We ran BEEF-vdW on Ti₄Se₅Te₃ in P3m1 and found that its energy of formation is -0.8 eV/atom.
We ran DFT-r2SCAN on L12 Pt₃Mn and found that its volume is 15 Å³/atom. In experiments on it, the volume is 14.80 Å³/atom (diffraction).
We ran rVV10 on Bi₂CaO₆ in P3̄1m and found that its hole mass (harmonic mean over directions) is 3.585 m_e.
We ran SevenNet-0 (machine-learned potential) on MoRu3 in Pm-3m and found that its volume is 14 Å³/atom.
When BaMgF2 in R-3m is calculated with DFT-r2SCAN, the energy of formation is -2.9 eV/atom.
When beta-RuP₄ is calculated with mBEEF (remark: doubtful: it includes the strain energy of another functional's geometry), the energy of formation is -0.5 eV/atom.
When AgTeF₆ in Fm3̄m is calculated with vdW-DF-cx, the volume is 20 Å³/atom.
When Mg2Cd2SeTe3 in Fmm2 is calculated with DFT-PBEsol, the mean electron mass is 0.12 m_e.